Calculations on Pt<sub>3</sub>Pd<sub>2</sub> (P-3m1) (constrained to the Pt<sub>3</sub>Au<sub>2</sub> lattice) with HSE06 yield a theoretical bandgap of 0.00 eV. Calculations on AlIn<sub>3</sub>N<sub>2</sub>PAs (Cm) with r2SCAN yield an E<sub>f</sub> of -0.23 eV/atom. Calculations on Mg<sub>4</sub>CuSi (I422) with PBEsol (remark: without LO-TO splitting) yield a highest Γ-point phonon frequency of 301 cm⁻¹. With GW (G0W0@r2SCAN), we obtain for Rb<sub>2</sub>RuO<sub>2</sub>Cl<sub>4</sub> (I4/mmm) (constrained to the Cs<sub>2</sub>RuO<sub>2</sub>Cl<sub>4</sub> lattice) a theoretical minimum direct energy gap of 4.464 eV. With mBEEF, we obtain for Sc3Au2Pt (P4/mmm) a near-Fermi-level density of states (DOS, window half-width ≈ 0.2 eV) of 0.549 states/eV per atom. Calculations on Hf<sub>2</sub>NiSi<sub>2</sub> (Immm) with HSE06 yield an atomic volume of 15.5 A^3/atom. Calculations on InGeGaTe3 (I4mm) with PBEsol (remark: doubtful: the average over energy may be far from the value at the Fermi level itself, and can even change the other way) yield a near-Fermi-level density of states (DOS, window half-width ≈ 0.2 eV) of 0.374 states/eV per atom. With PBEsol, we obtain for Rb<sub>2</sub>PdH<sub>4</sub> (P4<sub>2</sub>/mnm) a theoretical bandgap of 3.08 eV. Calculations on Ag4Cl3Br (Pm-3m) with r2SCAN+D3(BJ)-ATM yield a maximum phonon frequency at Γ (simulation cell) of 176.4 cm⁻¹. With PET-OMAD-S (machine-learned potential), we obtain for SrSi<sub>2</sub> (Pnma) an atomic volume of 24.5 A^3/atom. Measurements on SrSi2 (P4132) find a volume of 23.26 Å³/atom (diffraction). Calculations on Na<sub>3</sub>LiH<sub>4</sub>S<sub>4</sub> (P1) (constrained to the Na<sub>3</sub>LiH<sub>4</sub>Se<sub>4</sub> lattice) with PBEsol yield a mean distance to the closest neighbouring atom of 1.831 Å and an average distance from the S site to its first coordination shell of 1.361 Å. With PBEsol, we obtain for RbO<sub>2</sub>Cl (Cmcm) ((001)-plane biaxial strain: +0.5%) a static relative permittivity of 6.7. With r2SCAN, we obtain for MgZn<sub>4</sub>S<sub>3</sub>Se<sub>2</sub> (R3m) (+2.4% uniaxial strain parallel to [1-100]) a frequency of the lowest Γ-point optical mode (negative values denote imaginary frequencies) of 40.00 cm⁻¹. With LDA, we obtain for MgCd4S2Se3 (R3m) an E<sub>f</sub> of -0.72 eV/atom. Calculations on FeSi<sub>2</sub> (Fm-3m) ((111)-plane biaxial strain: -0.5%) with r2SCAN yield an atomic volume of 12.7 A^3/atom. Measurements on unstrained FeSi2 (P4/mmm) find a volume of 12.47 Å³/atom (diffraction). Calculations on SiGeO<sub>4</sub> (P1) with MACE-MPA-0 (machine-learned potential) yield an atomic volume of 14.0 A^3/atom.